Calculated properties

Formula	Symmetry	Theory	Remark	Result	experiment
AuBe5-type ZrNi5	F-43m	r2SCAN+rVV10	-	longitudinal wave velocity v_l 6.20 km/s; v_T 3.39 km/s; Θ_D 489 K	Debye temperature = 485 K (AuBe5 type)
KSb	P2_1/c	rev-vdW-DF2	-	calculated E_g (direct) 0.72 eV	band gap = 0.9 eV
YBCO (Ba2YCu3O7)	-	DFT (PBEsol)	-	formation enthalpy -1.91 eV per atom	formation enthalpy = -2660 kJ/mol (solution calorimetry)
mercurous fluoride	I4/mmm	HSE06 hybrid DFT	-	calculated bandgap energy 2.95 eV	-
rhombohedral CsGeBr3	R3m	HSE06+D3	-	lattice parameter a 7.782 Å; c lattice constant 9.767 Å	a = 7.905, c = 9.976 Å (powder X-ray diffraction)
rocksalt ytterbium arsenide	-	revPBE+D3	-	modulus of elasticity in shear (isotropic) 34.1 GPa; tensile modulus (isotropic) 87.2 GPa; isotropic Poisson ratio ν 0.278; elastic constant C11 179 GPa; elastic constant C12 8.4 GPa; elastic constant C13 8.4 GPa	C11 = 250.5 GPa (NaCl structure, single crystal, Brillouin scattering), C12 = 147.8 GPa (NaCl structure, single crystal, Brillouin scattering)
Ba3Dy2P4S16	Pbcn	B3LYP	4f levels left out	calculated bandgap energy 3.85 eV	-
tetragonal tungsten monoboride	-	vdW-DF-cx	-	modulus of elasticity in shear (isotropic) 210 GPa; tensile modulus (isotropic) 526 GPa; isotropic Poisson ratio ν 0.254; elastic constant C11 574 GPa; elastic constant C12 248 GPa; elastic constant C13 240 GPa	WB (β, orthorhombic Bf CrB-type, Cmcm): Young's modulus = 608 GPa